DFT results

Q: What does DFT (r2SCAN) give for Zr4Rh2O (Fd-3m)?
A: The crystallographic density D_x is 8.13 g/cc, the E_coh is 6.57 eV atom⁻¹ and the DOS at the Fermi level is 0.772 per eV per atom.

Q: What does DFT (r2SCAN) give for Sn3Au5Sr2 (Ibam)?
A: The net spin moment is 0.0 μB per atom.

Q: What does RPBE give for a (130)-oriented Nb3CP surface (Cmcm)?
A: The ΔE_O (RPBE) is -1.623 eV.

Q: What does hybrid DFT (HSE06) give for CaSi4O9 (P-6c2)?
A: The calculated smallest direct band-gap energy E_g,dir is 6.58 eV.

Task: estimate the PBEsol, at the excited state's structure result for Gd3NCl6 (P-1).
Answer: depth of the Ce³⁺ 5d level below the conduction band minimum 0.65 eV

Q: What does RPBE give for a (100)-oriented In4Ba9H surface (I4/m) (remark: relaxed again to a volume 10% larger than its try's)?
A: The ΔE_N (RPBE) is -0.68 eV.

Task: estimate the r2SCAN+rVV10 result for FeSi4P4 (P1).
Answer: net spin moment 0.0 μB per atom

Q: What does DFT (r2SCAN) give for monoclinic Sr2SiO4?
A: The G-modulus is 50 GPa and the modulus of elasticity is 127 GPa.

Q: What does DFT (r2SCAN) give for orthorhombic BeSiN2 (Pna21)?
A: The G-modulus is 188 GPa and the modulus of elasticity is 446 GPa.

Q: What does DD-r2SCANH with spin-orbit coupling give for In2TeS4 (I4/m)?
A: The calculated band-gap energy is 2.7 eV.

Q: What does DFT (r2SCAN) give for SnBaK2Te4 (I-42m)?
A: The clamped-ion permittivity ε_∞ computed with the r2SCAN functional is 6.28.

Task: estimate the r2SCANh result for Ag16ZnBe7Ge8S32 (I-4).
Answer: net spin moment 0.0 μB per atom

Task: estimate the DFT (r2SCAN) result for H in an interstitial position in CuCoZr4 (P4/mcc).
Answer: interstitial hydrogen binding energy 0.80 eV, change in cell volume induced by one extra hydrogen atom 2.7 Å^3 and Δμ_tot of the cell upon incorporation of a single H atom 0.00 Bohr magnetons

Task: estimate the the study of doping limits (r2SCAN+rVV10, against HSE06's band edges) result for PbSnTe2 (R-3m).
Answer: depth of the n-type pinning level below the bottom of the conduction band 0.36 eV and p-type pinning energy relative to the VBM -0.48 eV

Q: What does DFT (r2SCAN) give for the (110) surface of Heusler Pd2TiSn (Fm-3m)?
A: The vacuum work function is 4.4 eV.

Q: What does DFT (r2SCAN) give for the (010) surface of Pr2GeAs (Cmcm)?
A: The E_surf is 0.8 J m⁻².

Q: What does the study of doping limits (r2SCAN, against HSE06's band edges) give for Ca2CN2F2 (P-3m1)?
A: The depth of the n-type pinning level below the bottom of the conduction band is 0.43 eV and the p-type pinning energy relative to the VBM is 2.30 eV.

Q: What does r2SCAN+U give for V4Zn2O9 (P-1)?
A: The largest atom-resolved magnetic moment is 1.42 Bohr magnetons, the J_s is 0.46 T and the E(lowest non-FM order) − E(FM) is 5 meV per magnetic atom.

Q: What does r2SCAN+rVV10 give for CsNi(SCN)3 (P21/c)?
A: The V/N is 20 Å³ per atom.
Experimentally, CsNi(SCN)3 (P21/c) has a volume of 20.97 Å³/atom (293 K, diffraction).

Q: What does DFT (r2SCAN) give for the (01-12) surface of Cu3TeS3Cl (R3m)?
A: The E_surf is 0.2 J m⁻².

Task: estimate the DFT (r2SCAN) result for Pd3K3P2 (R-3m).
Answer: V/N 24 Å³ per atom

Q: What does DFT (r2SCAN) give for Ba5Ta4O15 (P-3m1)?
A: The formation energy from the elements is -3.3 eV atom⁻¹.

Q: What does r2SCANh give for Cu4BaS4 (I4/m)?
A: The calculated band-gap energy is 0.0 eV.

Q: What does DFT (r2SCAN) give for Rh4ULi3 (P4/mmm)?
A: The formation energy from the elements is -0.4 eV atom⁻¹.